DFT results

Compound & Space group & Case & Theory & Remark & Result & experiment \\
\hline
tetrataenite (NiFe) & - & -0.75% uniaxial strain along [001] & PBE & - & ⟨ε⊥⟩ 0.246 % & - \\
Cd3Ga2SnO8 & Cm & +2.4% biaxial strain in the (001) plane & HSE06@PBE & - & theoretical min. direct gap 2.007 eV & - \\
antimony telluride & R-3m, rhombohedral & - & PBE+D3(BJ) & - & average volume per atom 31 Å^3/atom & volume 31.97 Å³/atom (302 K, diffraction) \\
cubic perovskite lanthanum aluminate & - & +2% biaxial strain in the (111) plane & PBEsol & - & strain energy per atom 12.06 meV/atom; average in-plane stress (σxx + σyy)/2 (tensile > 0) 8.688 GPa & - \\
TaZrCN & Pmm2 & at 4 GPa & PBE & - & average volume per atom 12 Å^3/atom & - \\
InGaO3 & R-3, rhombohedral & -1.6% biaxial strain in the (0001) plane & PBEsol & - & lattice parameter a 5.158 Å; c-axis length 14.32 Å; mass per unit volume 7.021 g/cm^3; average nearest-neighbor distance 1.973 Å; smallest first-neighbour distance of oxygen 1.942 Å; distance from oxygen to the furthest atom in its first coordination sphere 2.269 Å & - \\
Hf3Nb5C2N6 & Amm2, orthorhombic & +1% biaxial strain in the (001) plane & PET-OMAD-S (machine-learned potential) & - & average volume per atom 11 Å^3/atom & - \\
CoCrCl6 & - & 2D sheet, +2% uniaxial strain along a shortest lattice vector & LDA & - & max. atomic spin moment ms 2.681 Bohr magnetons & - \\
ReSnS2Te2 & P-6m2, hexagonal & - & rSCAN & - & D(E) averaged from about 0.2 eV below to about 0.2 eV above EF 0.377 states/eV per atom; DOS spin polarization near EF 29.36 %; max. atomic spin moment ms 0.657 Bohr magnetons & - \\
TaSiC2 & R3m, rhombohedral & - & PET-MAD-S 1.6 (machine-learned potential) & - & frequency of the lowest Γ-point optical mode (negative values denote imaginary frequencies) 177.6 1/cm & - \\
Ti3W2VN6 & Amm2, orthorhombic & - & MS2 & - & average volume per atom 10 Å^3/atom & - \\
Co2NiSi6 & P-3m1, trigonal & - & WC & - & D(E) averaged from about 0.2 eV below to about 0.2 eV above EF 0.230 states/eV per atom & - \\
In2GaSb3 & I-4m2 & - & PBEsol & without LO-TO splitting & highest optical phonon frequency at Γ 201 1/cm & - \\
ZnTe & F-43m & +1.5% biaxial strain in the (110) plane & PBEsol & - & theoretical min. direct gap 1.039 eV & unstrained ZnTe (cubic, F-43m): band gap 2.25 eV (300 K) \\
scandium tantalate & P-4m2, tetragonal & - & PBEsol & - & hole eff. mass (directional harmonic avg.) 1.191 mₑ & - \\
Cd2HgZn3Te6 & P3m1, trigonal & P3m1 order with 10% unlike pairs & PBE & doubtful: it includes the strain energy of another functional's geometry & E_f -0.4 eV/atom & - \\